Relaxed structures from a DFT study of vanadium (V, which isn't a vacancy) on Bi's site in Bi2Te3 (R-3m)

They can include metastable forms and reference structures, such as a clean host or a free molecule. Learned potentials proposed many of the starting structures, and made any amorphous part.

A periodic cell (Bi19Te30V, charge +2), relaxed in r2SCAN+rVV10:
50
Lattice="-10.9873 3.8061 0 -2.1975 6.3435 -10.4599 -2.1975 -8.8809 -10.4599" pbc="T T T"
Te -4.414 -2.512 -20.881
Bi -8.761 -0.099 -18.956
Bi -13.168 0.004 -18.842
Te -13.189 2.549 -17.16
Te -6.612 -1.307 -17.118
Te -10.956 -1.246 -17.111
Te -8.77 -2.495 -14.259
Te -4.356 -2.457 -14.291
Te -13.173 -2.488 -14.241
Te -10.93 1.294 -14.204
Te -6.569 1.313 -14.241
Te -13.182 5.115 -14.238
Te -8.794 5.089 -14.23
Bi -13.218 0.019 -12.555
Bi -10.974 -3.8 -12.489
Bi -6.578 -3.79 -12.548
Bi -8.8 0 -12.516
Bi -4.404 0.031 -12.466
Bi -6.572 3.8 -12.513
Bi -10.966 3.868 -12.513
Bi -13.174 7.6 -12.504
Te -8.773 -5.073 -10.483
Te -10.984 -1.265 -10.453
Te -4.394 2.542 -10.434
Te -8.779 2.563 -10.408
Te -11.005 6.334 -10.421
Te -6.605 6.338 -10.41
Te -4.396 -4.862 -10.338
Te -6.353 -1.411 -10.304
Te -2.46 -1.377 -10.213
Bi -2.234 -6.426 -8.484
V -4.386 -2.578 -8.471
Bi -8.82 -2.475 -8.484
Bi -6.618 1.225 -8.409
Bi -2.213 1.243 -8.365
Bi -10.996 1.336 -8.44
Bi -4.393 5.022 -8.341
Bi -8.787 5.063 -8.329
Te -6.291 -3.656 -7.055
Te -2.511 -3.644 -6.99
Te -4.429 -0.348 -6.885
Te -8.851 -0.032 -6.671
Te -6.599 3.715 -6.623
Te -11.014 3.768 -6.61
Te -2.19 3.768 -6.62
Te -2.19 -1.222 -3.806
Te -4.379 2.546 -3.821
Te -8.774 2.568 -3.779
Bi -2.205 1.293 -2.073
Bi -6.598 1.309 -2.021

A periodic cell (Bi19Te30V, atomic moments summing to 1.9 μB), relaxed in r2SCAN+rVV10:
50
Lattice="-10.9873 3.8061 0 -2.1975 6.3435 -10.4599 -2.1975 -8.8809 -10.4599" pbc="T T T"
Te -4.41 -2.525 -20.907
Bi -8.773 0.011 -18.879
Bi -13.185 0.01 -18.843
Te -10.986 -1.263 -17.11
Te -6.607 -1.297 -17.122
Te -13.191 2.534 -17.133
Te -8.771 -2.496 -14.257
Te -4.357 -2.486 -14.276
Te -13.175 -2.503 -14.247
Te -10.944 1.3 -14.204
Te -6.577 1.323 -14.247
Te -13.175 5.119 -14.233
Te -8.803 5.09 -14.22
Bi -10.984 -3.795 -12.495
Bi -6.575 -3.8 -12.545
Bi -13.177 0.002 -12.508
Bi -8.794 0.021 -12.519
Bi -4.4 0.02 -12.499
Bi -6.603 3.816 -12.473
Bi -10.986 3.864 -12.474
Bi -13.187 7.633 -12.489
Te -8.786 -5.07 -10.471
Te -10.985 -1.267 -10.474
Te -4.412 -4.903 -10.368
Te -6.413 -1.384 -10.366
Te -8.78 2.55 -10.428
Te -4.4 2.527 -10.438
Te -10.992 6.347 -10.431
Te -6.594 6.341 -10.441
Te -2.338 -1.325 -10.331
V -4.397 -2.538 -8.636
Bi -2.215 -6.333 -8.432
Bi -8.741 -2.536 -8.412
Bi -6.598 1.207 -8.389
Bi -2.23 1.223 -8.379
Bi -11.04 1.274 -8.405
Bi -4.396 5.049 -8.377
Bi -8.785 5.06 -8.369
Te -6.343 -3.694 -6.941
Te -2.476 -3.676 -6.939
Te -4.413 -0.323 -6.868
Te -8.833 -0.051 -6.646
Te -6.597 3.732 -6.642
Te -11.011 3.762 -6.633
Te -2.215 3.763 -6.643
Te -2.196 -1.232 -3.794
Te -4.379 2.54 -3.822
Te -8.77 2.566 -3.781
Bi -2.204 1.272 -2.063
Bi -6.589 1.292 -2.017

A periodic cell (Bi19Te30V, charge -2), relaxed in r2SCAN+rVV10:
50
Lattice="-10.9873 3.8061 0 -2.1975 6.3435 -10.4599 -2.1975 -8.8809 -10.4599" pbc="T T T"
Bi -13.168 0.001 -18.868
Bi -8.731 -0.017 -18.918
Te -10.957 -1.266 -17.15
Te -6.573 -1.304 -17.149
Te -13.161 2.528 -17.146
Te -13.133 -2.454 -14.269
Te -4.335 -2.523 -14.274
Te -8.756 -2.487 -14.245
Te -10.88 1.28 -14.199
Te -6.541 1.301 -14.244
Te -13.149 5.131 -14.238
Te -8.836 5.065 -14.194
Bi -10.984 -3.774 -12.505
Bi -6.547 -3.833 -12.525
Bi -13.149 0.012 -12.495
Bi -8.732 -0.007 -12.507
Bi -4.36 0.005 -12.527
Bi -11.023 3.792 -12.47
Bi -6.64 3.797 -12.457
Bi -13.192 7.664 -12.512
Te -8.778 -5.078 -10.478
Te -10.952 -1.259 -10.482
Te -4.399 2.514 -10.463
Te -6.554 6.327 -10.482
Te -4.387 -4.896 -10.368
Te -6.381 -1.384 -10.368
Te -8.798 2.556 -10.434
Te -11.016 6.343 -10.433
Te -2.361 -1.358 -10.264
V -4.391 -2.581 -8.582
Bi -2.157 -6.307 -8.389
Bi -8.712 -2.542 -8.415
Bi -6.585 1.207 -8.375
Bi -2.235 1.225 -8.365
Bi -11.034 1.267 -8.366
Bi -4.369 5.024 -8.402
Bi -8.777 5.07 -8.412
Te -6.29 -3.745 -6.997
Te -2.545 -3.644 -6.941
Te -4.406 -0.441 -6.924
Te -8.817 -0.062 -6.652
Te -6.59 3.745 -6.663
Te -2.205 3.746 -6.642
Te -10.999 3.772 -6.646
Te -2.212 -1.196 -3.784
Te -4.38 2.524 -3.812
Te -8.744 2.573 -3.787
Bi -2.2 1.287 -2.064
Bi -6.62 1.255 -1.996
Te -10.986 3.808 -0.013

A periodic cell (Bi19Te30V, charge -2, atomic moments summing to 3.3 μB), relaxed in r2SCAN+rVV10 with forces of up to 0.13 eV/Å left:
50
Lattice="-10.9873 3.8061 0 -2.1975 6.3435 -10.4599 -2.1975 -8.8809 -10.4599" pbc="T T T"
Bi -13.176 0.014 -18.853
Bi -8.752 0.044 -18.892
Te -6.606 -1.296 -17.13
Te -10.966 -1.228 -17.12
Te -13.184 2.536 -17.135
Te -13.176 -2.488 -14.259
Te -8.764 -2.489 -14.252
Te -4.359 -2.493 -14.266
Te -6.561 1.326 -14.258
Te -10.915 1.312 -14.225
Te -13.159 5.116 -14.221
Te -8.818 5.061 -14.212
Bi -10.99 -3.768 -12.515
Bi -6.581 -3.812 -12.512
Bi -13.162 -0.002 -12.515
Bi -8.766 0.043 -12.53
Bi -4.388 0.009 -12.512
Bi -6.624 3.811 -12.464
Bi -13.199 7.651 -12.49
Bi -11.005 3.827 -12.437
Te -2.206 -8.873 -10.464
Te -8.797 -5.082 -10.48
Te -10.973 -1.259 -10.488
Te -6.593 6.332 -10.458
Te -4.378 -4.915 -10.418
Te -6.44 -1.359 -10.39
Te -4.404 2.528 -10.439
Te -8.795 2.554 -10.425
Te -11.01 6.35 -10.42
Te -2.333 -1.316 -10.347
V -4.402 -2.555 -8.612
Bi -2.196 -6.307 -8.411
Bi -8.727 -2.545 -8.432
Bi -11.059 1.249 -8.387
Bi -6.589 1.192 -8.382
Bi -2.24 1.209 -8.358
Bi -8.785 5.073 -8.357
Bi -4.392 5.053 -8.39
Te -6.371 -3.713 -6.942
Te -2.444 -3.703 -6.897
Te -4.426 -0.31 -6.847
Te -8.832 -0.061 -6.661
Te -6.603 3.74 -6.643
Te -11.01 3.768 -6.638
Te -2.223 3.768 -6.641
Te -2.206 -1.214 -3.788
Te -4.389 2.536 -3.803
Te -8.771 2.564 -3.785
Bi -6.623 1.258 -2.019
Bi -2.217 1.271 -2.036

A periodic cell (Bi19Te30V, charge -4), relaxed in r2SCAN+rVV10 with forces of up to 0.23 eV/Å left:
50
Lattice="-10.9873 3.8061 0 -2.1975 6.3435 -10.4599 -2.1975 -8.8809 -10.4599" pbc="T T T"
Bi -13.196 0.006 -18.898
Bi -8.759 -0.008 -18.93
Te -6.585 -1.29 -17.178
Te -10.978 -1.247 -17.166
Te -13.173 2.518 -17.141
Te -4.364 -2.485 -14.285
Te -13.147 -2.423 -14.296
Te -8.734 -2.416 -14.286
Te -6.497 1.337 -14.259
Te -10.879 1.286 -14.217
Te -8.883 5.005 -14.184
Te -13.12 5.135 -14.229
Bi -10.988 -3.757 -12.543
Bi -6.572 -3.836 -12.536
Bi -13.153 0.023 -12.506
Bi -8.709 0.006 -12.516
Bi -4.344 -0.001 -12.52
Bi -13.214 7.645 -12.528
Bi -11.02 3.714 -12.422
Bi -6.659 3.779 -12.42
Te -8.798 -5.081 -10.516
Te -10.955 -1.235 -10.521
Te -4.388 2.53 -10.464
Te -6.587 6.331 -10.505
Te -4.389 -4.895 -10.411
Te -6.406 -1.379 -10.397
Te -8.803 2.533 -10.383
Te -11.061 6.346 -10.416
Te -2.429 -1.345 -10.226
V -4.389 -2.64 -8.522
Bi -2.136 -6.301 -8.39
Bi -8.736 -2.55 -8.434
Bi -4.375 5.037 -8.441
Bi -8.801 5.083 -8.423
Bi -6.547 1.204 -8.313
Bi -2.259 1.235 -8.316
Bi -11.036 1.266 -8.334
Te -6.301 -3.731 -7.023
Te -2.604 -3.672 -6.941
Te -4.446 -0.618 -6.902
Te -8.812 -0.066 -6.658
Te -6.588 3.751 -6.666
Te -11.02 3.765 -6.628
Te -2.243 3.751 -6.634
Te -2.262 -1.193 -3.804
Te -4.391 2.513 -3.82
Te -8.755 2.618 -3.835
Bi -2.233 1.269 -2.07
Bi -6.692 1.22 -2.024
Te -10.963 3.822 -0.064

A periodic cell (Bi19Te30V, charge -4, atomic moments summing to 1.9 μB), relaxed in r2SCAN+rVV10 with forces of up to 0.14 eV/Å left:
50
Lattice="-10.9873 3.8061 0 -2.1975 6.3435 -10.4599 -2.1975 -8.8809 -10.4599" pbc="T T T"
Bi -13.184 0.028 -18.856
Bi -8.726 0.049 -18.927
Te -10.947 -1.183 -17.156
Te -13.187 2.546 -17.152
Te -6.612 -1.298 -17.14
Te -8.769 -2.471 -14.272
Te -4.349 -2.473 -14.284
Te -13.117 -2.396 -14.285
Te -6.537 1.33 -14.258
Te -10.799 1.386 -14.289
Te -13.127 5.128 -14.204
Te -8.864 5.021 -14.148
Bi -13.14 0.049 -12.557
Bi -6.603 -3.843 -12.533
Bi -10.982 -3.745 -12.54
Bi -4.384 -0.008 -12.513
Bi -8.768 0.062 -12.549
Bi -13.191 7.646 -12.481
Bi -11.041 3.783 -12.373
Bi -6.623 3.786 -12.442
Te -13.184 -5.054 -10.464
Te -8.809 -5.089 -10.481
Te -4.342 -4.896 -10.492
Te -10.981 -1.232 -10.496
Te -6.553 6.338 -10.492
Te -6.456 -1.368 -10.422
Te -8.784 2.547 -10.404
Te -4.388 2.522 -10.432
Te -11.067 6.308 -10.356
Te -2.416 -1.327 -10.273
V -4.441 -2.577 -8.614
Bi -2.199 -6.272 -8.425
Bi -8.738 -2.539 -8.45
Bi -11.061 1.289 -8.387
Bi -4.383 5.038 -8.378
Bi -8.742 5.1 -8.371
Bi -6.566 1.148 -8.349
Bi -2.255 1.215 -8.306
Te -6.371 -3.72 -6.973
Te -2.479 -3.7 -6.899
Te -4.493 -0.42 -6.8
Te -8.835 -0.064 -6.67
Te -6.596 3.73 -6.647
Te -2.266 3.715 -6.597
Te -10.986 3.783 -6.633
Te -2.186 -1.191 -3.788
Te -4.412 2.478 -3.781
Te -8.759 2.573 -3.785
Bi -2.212 1.266 -2.052
Bi -6.669 1.215 -1.985

A periodic cell (Bi19Te30V, charge -3, atomic moments summing to 0.8 μB), relaxed in r2SCAN+rVV10 with forces of up to 0.16 eV/Å left:
50
Lattice="-10.9873 3.8061 0 -2.1975 6.3435 -10.4599 -2.1975 -8.8809 -10.4599" pbc="T T T"
Bi -13.166 -0.001 -18.881
Bi -8.734 -0.007 -18.907
Te -10.953 -1.256 -17.153
Te -6.574 -1.296 -17.145
Te -13.146 2.519 -17.137
Te -4.335 -2.481 -14.271
Te -13.106 -2.445 -14.261
Te -8.746 -2.448 -14.279
Te -6.526 1.334 -14.259
Te -10.887 1.285 -14.222
Te -8.852 5.021 -14.212
Te -13.16 5.134 -14.221
Bi -10.959 -3.782 -12.517
Bi -6.572 -3.838 -12.547
Bi -13.152 0.029 -12.501
Bi -8.729 0.009 -12.525
Bi -4.358 0.017 -12.504
Bi -11.008 3.75 -12.455
Bi -13.214 7.654 -12.489
Bi -6.619 3.8 -12.438
Te -13.159 -5.064 -10.48
Te -8.764 -5.103 -10.499
Te -10.955 -1.249 -10.493
Te -6.557 6.332 -10.489
Te -4.377 -4.883 -10.388
Te -6.397 -1.394 -10.377
Te -8.777 2.545 -10.426
Te -4.399 2.531 -10.444
Te -11.032 6.339 -10.413
Te -2.4 -1.321 -10.261
V -4.393 -2.607 -8.579
Bi -8.724 -2.542 -8.456
Bi -2.134 -6.301 -8.377
Bi -11.042 1.288 -8.414
Bi -4.366 5.035 -8.394
Bi -8.769 5.072 -8.413
Bi -6.557 1.186 -8.321
Bi -2.236 1.245 -8.322
Te -6.327 -3.715 -6.99
Te -2.49 -3.649 -6.936
Te -4.427 -0.567 -6.908
Te -8.83 -0.063 -6.669
Te -6.586 3.733 -6.648
Te -10.996 3.777 -6.645
Te -2.214 3.751 -6.623
Te -2.218 -1.175 -3.784
Te -4.37 2.504 -3.811
Te -8.768 2.576 -3.801
Bi -2.206 1.297 -2.057
Bi -6.658 1.21 -2.012

A periodic cell (Bi19Te30V, charge -3, atomic moments summing to 2.6 μB), relaxed in r2SCAN+rVV10 with forces of up to 0.14 eV/Å left:
50
Lattice="-10.9873 3.8061 0 -2.1975 6.3435 -10.4599 -2.1975 -8.8809 -10.4599" pbc="T T T"
Bi -13.159 0.025 -18.869
Bi -8.717 0.042 -18.921
Te -6.599 -1.318 -17.144
Te -10.931 -1.215 -17.147
Te -13.168 2.534 -17.144
Te -8.741 -2.495 -14.261
Te -4.346 -2.509 -14.273
Te -13.131 -2.444 -14.278
Te -10.836 1.341 -14.264
Te -6.535 1.322 -14.266
Te -8.832 5.037 -14.18
Te -13.127 5.113 -14.216
Bi -8.738 0.045 -12.551
Bi -6.582 -3.856 -12.512
Bi -10.976 -3.752 -12.533
Bi -13.133 0.012 -12.54
Bi -4.367 -0.009 -12.542
Bi -6.617 3.79 -12.454
Bi -13.186 7.653 -12.499
Bi -11.017 3.79 -12.403
Te -13.182 -5.069 -10.466
Te -8.793 -5.095 -10.48
Te -4.326 -4.911 -10.461
Te -10.96 -1.253 -10.492
Te -6.556 6.321 -10.482
Te -6.419 -1.365 -10.404
Te -8.784 2.54 -10.417
Te -4.39 2.514 -10.443
Te -11.04 6.32 -10.385
Te -2.361 -1.325 -10.316
V -4.396 -2.574 -8.611
Bi -8.712 -2.542 -8.459
Bi -2.181 -6.317 -8.416
Bi -6.581 1.168 -8.378
Bi -11.066 1.257 -8.381
Bi -4.372 5.025 -8.396
Bi -8.755 5.081 -8.365
Bi -2.243 1.206 -8.322
Te -6.352 -3.722 -6.974
Te -2.454 -3.719 -6.896
Te -4.455 -0.368 -6.829
Te -8.827 -0.073 -6.675
Te -6.591 3.728 -6.647
Te -2.22 3.742 -6.622
Te -10.987 3.771 -6.645
Te -2.184 -1.204 -3.794
Te -4.398 2.505 -3.791
Te -8.75 2.565 -3.782
Bi -6.647 1.214 -1.99
Bi -2.208 1.256 -2.039

A periodic cell (Bi19Te30V, charge -1, atomic moments summing to 2.6 μB), relaxed in r2SCAN+rVV10 with forces of up to 0.13 eV/Å left:
50
Lattice="-10.9873 3.8061 0 -2.1975 6.3435 -10.4599 -2.1975 -8.8809 -10.4599" pbc="T T T"
Bi -8.769 0.025 -18.876
Bi -13.188 0.008 -18.844
Te -10.99 -1.273 -17.115
Te -6.601 -1.288 -17.127
Te -13.182 2.532 -17.129
Te -8.766 -2.483 -14.255
Te -4.359 -2.484 -14.265
Te -6.572 1.329 -14.265
Te -13.175 -2.503 -14.245
Te -10.945 1.303 -14.209
Te -13.172 5.117 -14.233
Te -8.806 5.086 -14.233
Bi -10.982 -3.791 -12.502
Bi -6.569 -3.792 -12.517
Bi -13.167 0.005 -12.495
Bi -8.772 0.024 -12.522
Bi -4.398 0.019 -12.499
Bi -10.992 3.845 -12.464
Bi -6.613 3.822 -12.477
Bi -13.199 7.64 -12.485
Te -8.789 -5.078 -10.476
Te -10.979 -1.261 -10.483
Te -6.597 6.331 -10.451
Te -4.406 -4.93 -10.39
Te -6.445 -1.36 -10.386
Te -2.323 -1.31 -10.358
Te -4.405 2.533 -10.441
Te -8.787 2.554 -10.44
Te -10.989 6.353 -10.436
V -4.397 -2.557 -8.61
Bi -2.198 -6.303 -8.412
Bi -8.73 -2.543 -8.415
Bi -6.585 1.198 -8.377
Bi -2.244 1.209 -8.375
Bi -11.049 1.256 -8.404
Bi -8.792 5.054 -8.381
Bi -4.396 5.053 -8.382
Te -6.381 -3.717 -6.92
Te -2.432 -3.702 -6.896
Te -4.416 -0.294 -6.856
Te -8.833 -0.056 -6.652
Te -6.6 3.743 -6.637
Te -11.019 3.755 -6.639
Te -2.22 3.766 -6.644
Te -2.2 -1.223 -3.793
Te -4.379 2.543 -3.813
Te -8.772 2.569 -3.787
Bi -2.209 1.285 -2.051
Bi -6.595 1.28 -2.028
Te -0.008 0.002 -0.005

A periodic cell (Bi19Te30V, charge +1, atomic moments summing to 1.2 μB), relaxed in r2SCAN+rVV10 with forces of up to 0.13 eV/Å left:
50
Lattice="-10.9873 3.8061 0 -2.1975 6.3435 -10.4599 -2.1975 -8.8809 -10.4599" pbc="T T T"
Te -4.413 -2.523 -20.906
Bi -8.754 -0.021 -18.906
Bi -13.169 0.012 -18.847
Te -10.963 -1.255 -17.118
Te -6.597 -1.296 -17.121
Te -13.179 2.534 -17.125
Te -13.172 -2.502 -14.252
Te -8.777 -2.504 -14.264
Te -4.358 -2.475 -14.288
Te -10.937 1.293 -14.227
Te -6.581 1.317 -14.25
Te -13.188 5.11 -14.241
Te -8.799 5.09 -14.22
Bi -6.573 -3.798 -12.557
Bi -10.984 -3.796 -12.486
Bi -13.177 -0.01 -12.537
Bi -8.802 0.009 -12.526
Bi -4.411 0.021 -12.491
Bi -6.603 3.797 -12.473
Bi -10.979 3.862 -12.505
Bi -13.199 7.62 -12.497
Te -8.779 -5.071 -10.471
Te -10.984 -1.263 -10.471
Te -4.395 -4.881 -10.361
Te -8.784 2.55 -10.43
Te -4.405 2.528 -10.432
Te -11.003 6.338 -10.429
Te -6.596 6.349 -10.434
Te -6.409 -1.388 -10.347
Te -2.393 -1.339 -10.275
V -4.388 -2.52 -8.624
Bi -2.201 -6.35 -8.44
Bi -8.743 -2.523 -8.408
Bi -6.61 1.221 -8.392
Bi -2.224 1.236 -8.355
Bi -11.036 1.271 -8.394
Bi -4.388 5.047 -8.365
Bi -8.786 5.056 -8.361
Te -6.306 -3.678 -6.961
Te -2.485 -3.673 -6.939
Te -4.426 -0.326 -6.87
Te -8.834 -0.047 -6.639
Te -6.593 3.732 -6.632
Te -11.007 3.765 -6.626
Te -2.197 3.773 -6.631
Te -2.209 -1.226 -3.805
Te -4.39 2.534 -3.829
Te -8.786 2.565 -3.776
Bi -2.215 1.275 -2.07
Bi -6.601 1.309 -2.014

A periodic cell (Bi19Te30V, charge +2), relaxed in r2SCAN+rVV10:
50
Lattice="-10.9873 3.8061 0 -2.1975 6.3435 -10.4599 -2.1975 -8.8809 -10.4599" pbc="T T T"
Bi -8.772 -0.103 -18.989
Bi -13.162 -0.019 -18.882
Te -6.611 -1.318 -17.161
Te -13.185 2.516 -17.189
Te -10.969 -1.267 -17.134
Te -13.178 -2.508 -14.296
Te -8.775 -2.519 -14.305
Te -4.361 -2.481 -14.327
Te -6.565 1.272 -14.261
Te -13.175 5.079 -14.274
Te -8.782 5.069 -14.26
Te -10.905 1.27 -14.248
Bi -6.57 -3.825 -12.589
Bi -13.207 -0.027 -12.613
Bi -8.799 -0.041 -12.553
Bi -10.944 3.857 -12.582
Bi -13.202 7.578 -12.57
Bi -10.981 -3.813 -12.533
Bi -4.414 0 -12.488
Bi -6.547 3.779 -12.547
Te -8.788 -5.092 -10.52
Te -4.403 -5.04 -10.498
Te -10.998 -1.289 -10.501
Te -4.395 2.516 -10.465
Te -2.22 6.341 -10.466
Te -8.781 2.523 -10.41
Te -11.018 6.296 -10.439
Te -6.61 6.314 -10.446
Te -6.334 -1.444 -10.306
Te -2.524 -1.423 -10.185
Bi -2.223 -6.458 -8.534
Bi -8.817 -2.502 -8.5
V -4.371 -2.406 -8.415
Bi -6.639 1.233 -8.447
Bi -2.192 1.245 -8.375
Bi -11.016 1.303 -8.449
Bi -8.795 5.048 -8.373
Bi -4.404 5.02 -8.382
Te -6.291 -3.653 -7.104
Te -2.557 -3.677 -7.034
Te -4.417 -0.307 -6.825
Te -8.855 -0.054 -6.699
Te -6.606 3.707 -6.662
Te -2.191 3.762 -6.66
Te -11.015 3.735 -6.633
Te -2.196 -1.288 -3.851
Te -4.392 2.524 -3.851
Te -8.781 2.545 -3.817
Bi -6.604 1.3 -2.049
Bi -2.207 1.328 -2.049

A periodic cell (Bi19Te30V, charge +2), relaxed in r2SCAN+rVV10:
50
Lattice="-10.9873 3.8061 0 -2.1975 6.3435 -10.4599 -2.1975 -8.8809 -10.4599" pbc="T T T"
Bi -8.75 -0.151 -19.003
Bi -13.157 0.001 -18.866
Te -13.165 2.555 -17.188
Te -10.93 -1.262 -17.144
Te -6.584 -1.319 -17.149
Te -13.144 -2.51 -14.267
Te -8.746 -2.507 -14.297
Te -4.338 -2.462 -14.322
Te -6.563 1.319 -14.288
Te -8.781 5.093 -14.278
Te -10.913 1.291 -14.216
Te -13.165 5.116 -14.249
Bi -6.562 -3.81 -12.596
Bi -13.197 0.023 -12.59
Bi -8.787 0.004 -12.555
Bi -6.582 3.794 -12.572
Bi -10.948 -3.815 -12.522
Bi -4.368 0.04 -12.511
Bi -10.994 3.854 -12.469
Bi -13.163 7.617 -12.499
Te -8.745 -5.081 -10.504
Te -10.959 -1.277 -10.488
Te -4.385 2.54 -10.467
Te -8.749 2.554 -10.454
Te -10.964 6.34 -10.453
Te -13.177 -5.05 -10.45
Te -2.332 -1.315 -10.358
Te -6.583 6.317 -10.43
Te -4.378 -4.826 -10.336
Te -6.301 -1.44 -10.306
Bi -2.219 -6.398 -8.48
V -4.508 -2.648 -8.502
Bi -8.82 -2.481 -8.539
Bi -10.973 1.323 -8.49
Bi -6.599 1.204 -8.409
Bi -2.191 1.224 -8.432
Bi -8.769 5.039 -8.356
Bi -4.359 4.999 -8.367
Te -2.499 -3.631 -7.052
Te -6.31 -3.687 -7.04
Te -4.393 -0.37 -6.936
Te -8.842 -0.05 -6.702
Te -10.999 3.755 -6.655
Te -6.572 3.698 -6.641
Te -2.167 3.75 -6.649
Te -4.35 2.538 -3.864
Te -2.168 -1.223 -3.83
Te -8.756 2.554 -3.806
Bi -6.575 1.284 -2.078
Bi -2.179 1.267 -2.105

A periodic cell (Bi37Te57V, atomic moments summing to 1.9 μB), relaxed in r2SCAN+rVV10:
95
Lattice="-4.3949 10.1496 -10.4599 -15.3822 3.8061 0 -4.3949 12.687 10.4599" pbc="T T T"
Bi -17.595 12.679 -8.436
Bi -13.2 12.683 -8.439
Bi -8.802 12.683 -8.437
Te -13.161 15.227 -6.761
Te -4.396 7.602 -6.739
Te -15.382 11.41 -6.741
Te -10.989 11.413 -6.739
Te -6.595 11.411 -6.739
Te -17.575 15.222 -6.745
Te -8.782 15.22 -6.737
Te -13.193 17.753 -3.755
Te -10.991 6.355 -3.726
Te -6.587 6.355 -3.718
Te -17.585 10.162 -3.721
Te -13.178 10.16 -3.724
Te -8.784 10.166 -3.721
Te -4.396 10.163 -3.738
Te -10.943 13.948 -3.692
Te -15.368 13.965 -3.716
Te -6.59 13.966 -3.721
Te -17.575 17.772 -3.71
Te -8.787 17.775 -3.724
Bi -13.184 5.077 -2.037
Bi -8.784 5.088 -2.025
Bi -4.385 5.109 -2.003
Bi -15.366 8.882 -2.034
Bi -10.971 8.888 -2.022
Bi -6.579 8.899 -2.029
Bi -17.56 12.695 -2.044
Bi -13.161 12.684 -2.005
Bi -8.76 12.689 -2.009
Bi -19.774 16.508 -2.033
Bi -15.384 16.491 -2.002
Bi -10.972 16.507 -2.011
Bi -6.584 16.508 -2.019
Bi -17.58 20.319 -2.023
Bi -13.176 20.3 -2.028
Bi -8.788 20.311 -2.028
Te -0.007 0.006 0.004
Te -10.989 3.809 -0.003
Te -6.594 3.822 0.001
Te -2.199 3.815 -0.004
Te -13.185 7.611 -0.009
Te -8.782 7.618 -0.003
Te -15.379 11.414 -0.017
Te -10.971 11.415 0.001
Te -13.18 15.214 0.005
Te -8.791 15.212 0.008
Te -19.781 19.033 -0.002
Te -15.397 19.038 0.009
Te -10.991 19.026 0.012
Te -21.983 22.835 0.001
Te -17.587 22.838 0.004
Te -13.196 22.831 0.004
Te -4.392 7.81 0.099
Te -6.433 11.321 0.101
Te -17.73 15.136 0.09
V -4.412 10.135 1.799
Bi -15.398 6.348 2.028
Bi -10.995 6.343 2.016
Bi -6.571 6.362 2.022
Bi -13.197 10.144 2.023
Bi -17.611 10.179 2.013
Bi -8.759 10.15 2.031
Bi -15.44 13.94 2.028
Bi -11.008 13.936 2.042
Bi -6.588 13.903 2.027
Bi -17.613 17.721 2.026
Bi -13.21 17.743 2.034
Bi -8.799 17.736 2.035
Bi -19.798 21.549 2.03
Bi -15.405 21.555 2.038
Bi -11.006 21.555 2.026
Te -6.356 9.005 3.515
Te -17.835 12.819 3.472
Te -19.782 16.178 3.472
Te -15.398 8.9 3.712
Te -10.973 8.884 3.707
Te -13.215 12.672 3.725
Te -8.787 12.677 3.738
Te -15.399 16.472 3.729
Te -10.997 16.481 3.729
Te -6.584 16.456 3.731
Te -17.596 20.265 3.725
Te -13.192 20.283 3.73
Te -15.395 11.432 6.738
Te -10.984 11.434 6.741
Te -6.601 11.438 6.73
Te -17.598 15.225 6.728
Te -13.192 15.231 6.741
Te -19.79 19.021 6.724
Te -8.798 15.284 6.771
Bi -15.387 13.968 8.431
Bi -10.989 13.967 8.449
Bi -6.583 13.97 8.446

A periodic cell (Bi37Te57V, charge -1, atomic moments summing to 2.6 μB), relaxed in r2SCAN+rVV10:
95
Lattice="-4.3949 10.1496 -10.4599 -15.3822 3.8061 0 -4.3949 12.687 10.4599" pbc="T T T"
Bi -17.594 12.683 -8.44
Bi -13.194 12.695 -8.442
Bi -8.804 12.696 -8.447
Te -13.17 15.234 -6.758
Te -4.397 7.599 -6.745
Te -15.382 11.417 -6.744
Te -10.988 11.421 -6.745
Te -6.6 11.416 -6.75
Te -17.579 15.225 -6.748
Te -8.785 15.235 -6.742
Te -13.193 17.754 -3.756
Te -10.988 6.359 -3.727
Te -6.584 6.356 -3.717
Te -17.586 10.161 -3.724
Te -13.184 10.168 -3.73
Te -8.781 10.169 -3.721
Te -4.39 10.17 -3.738
Te -15.375 13.974 -3.714
Te -10.941 13.951 -3.702
Te -6.593 13.969 -3.723
Te -17.575 17.771 -3.71
Te -8.787 17.778 -3.731
Bi -13.184 5.081 -2.04
Bi -8.777 5.089 -2.028
Bi -4.382 5.128 -1.991
Bi -15.37 8.884 -2.038
Bi -10.972 8.898 -2.029
Bi -6.566 8.904 -2.023
Bi -17.564 12.699 -2.03
Bi -13.156 12.696 -2.013
Bi -8.747 12.685 -1.999
Bi -19.769 16.506 -2.026
Bi -15.391 16.488 -1.991
Bi -10.975 16.499 -2.018
Bi -6.591 16.507 -2.023
Bi -17.573 20.316 -2.025
Bi -13.185 20.29 -2.034
Bi -8.798 20.312 -2.036
Te -0.005 0.008 0
Te -10.99 3.809 -0.008
Te -6.597 3.814 -0.011
Te -2.197 3.814 -0.009
Te -13.186 7.613 -0.014
Te -8.785 7.617 -0.014
Te -15.377 11.416 -0.02
Te -10.977 11.418 -0.008
Te -13.172 15.222 -0.001
Te -8.792 15.219 0.001
Te -19.781 19.037 -0.003
Te -15.387 19.043 0.002
Te -10.988 19.029 0.006
Te -21.983 22.839 -0.001
Te -17.585 22.838 0.001
Te -13.194 22.832 0.002
Te -4.399 7.766 0.065
Te -6.471 11.343 0.066
Te -17.693 15.161 0.063
V -4.407 10.142 1.804
Bi -10.989 6.344 2.015
Bi -15.398 6.355 2.023
Bi -6.577 6.396 2.032
Bi -13.186 10.144 2.019
Bi -8.737 10.133 2.037
Bi -17.609 10.207 2.024
Bi -15.452 13.926 2.038
Bi -11.001 13.932 2.031
Bi -6.567 13.894 2.043
Bi -17.645 17.711 2.047
Bi -13.222 17.739 2.021
Bi -8.799 17.732 2.027
Bi -19.797 21.552 2.029
Bi -15.412 21.55 2.033
Bi -11.008 21.554 2.019
Te -6.385 8.989 3.547
Te -17.809 12.809 3.508
Te -19.784 16.219 3.519
Te -15.391 8.903 3.708
Te -10.971 8.877 3.704
Te -13.199 12.667 3.721
Te -8.781 12.669 3.733
Te -15.403 16.469 3.724
Te -10.999 16.478 3.719
Te -6.586 16.46 3.728
Te -17.6 20.279 3.73
Te -13.192 20.28 3.721
Te -15.394 11.43 6.738
Te -10.984 11.434 6.735
Te -6.604 11.44 6.731
Te -17.592 15.229 6.726
Te -13.19 15.232 6.738
Te -19.788 19.026 6.722
Te -8.795 15.285 6.767
Bi -15.386 13.966 8.428
Bi -10.98 13.977 8.447
Bi -6.591 13.977 8.444
